Calculated properties

crystal, space group, method, result, lab value
boron nitride, "P6̄m2, hexagonal", PBE0@PBE, theoretical direct band gap 6.527 eV, "BN (hexagonal (layered), P63/mmc): smallest direct gap 6.42 eV (film, 300 K, photocurrent excitation spectroscopy)"
SrMg₂N₂, "P3̄m1, trigonal", MS2, me* 0.21 mₑ, -